Simulation summary

Compound  Space group  experimental value  Method  Volume [Å³ per atom]
BaMg₁₆Zn₁₅Te₃₂  No. 121  -  HSEsol  31.2
CrRu₁₅GaGe₁₅  No. 146  -  r2SCANh  14.1
Er₅Pd₂Au  No. 62  -  r²SCAN  24.3
La₂ZnO₂Te₂  No. 137  -  r2SCANh  23.7
NdCuGe  No. 194  -  r²SCAN  20.8
LuTiSi  No. 139  -  GGA-PBEsol  18.8
Ni₃In₂Sn  No. 187  -  r²SCAN  17.0
Er₃O₃SeCl  No. 166  -  vdW-DF-cx  17.4
Zr₃Ni  No. 63  -  r²SCAN  20.0
γ-CuBr  F-43m  volume = 23.03 Å³/atom (diffraction)  r2SCAN+rVV10  22.1
ScGeAsO₆  No. 149  -  r2SCAN+rVV10  10.2
Li₄Ba₆Mg₂NF₁₇  No. 123  -  r²SCAN  13.2